Crystal, Space group, Case, Functional, Calculated smallest direct gap [eV], observed
Bi1 Br3 Cl3 Li2 Rb1, "P1, No. 1", "(100) plane strained biaxially by +1%, remaining dimensions unchanged", HISS, 4.855, -
KLiHgS2, I-4m2, -, B1WC, 1.971, -
Cu3 O2 Tl1, "P2, No. 3", -, hybrid DFT (HSE06), 0.836, -
Ba2 Ga1 O6 Ta1, "Fm3̄m, No. 225", at the lattice parameters of Ba₂InTaO₆, hybrid DFT (HSE06), 4.970, -
BaAgAsSe3, P21/m, -, r2SCAN0, 1.685, -
3R-molybdenum disulfide, -, -, B1WC, 2.474, -
ordered CdSe₀.₁₂₅Te₀.₈₇₅, "P4̄2m, No. 111", -, GW (G0W0@r2SCAN), 1.600, -
indium monosulfide (InS), "Pnnm, No. 58", (100) plane strained biaxially by +1%, optB88-vdW, 1.293, "unstrained InS (orthorhombic, Pnnm): smallest direct gap = 2.58 eV (single crystal, 10 K, optical absorption)"